Calculated properties

Task: estimate the DFT-PBE result for gallium nitride (GaN) (+1.2% equibiaxial strain in (112̄0)).
Answer: lattice parameter along the a axis 3.243 Å, lattice constant c 5.307 Å, mass density 5.808 g/cm^3, average nearest-neighbor distance 1.975 Å, minimum first-shell coordination distance d_min of Ga 1.975 Å and d_max from Ga to its first coordination shell 1.993 Å
When unstrained GaN (P63mc) is measured, a = 3.18, c = 5.16 Å and the density is 6.1 g/cm³ (298 K).

Task: estimate the DFT-PBE result for La₃NbO₇ (Cmcm, No. 63) (+3% equibiaxial strain in (001)).
Answer: lattice parameter along the a axis 11.54 Å, b 7.863 Å, lattice constant c 7.691 Å, mass density 5.918 g/cm^3, average nearest-neighbor distance 2.193 Å and minimum first-shell coordination distance d_min of La 2.400 Å
When La3NbO7 (Cmcm) is measured, a = 11.167, b = 7.629, c = 7.753 Å (diffraction, on the paper's own axes).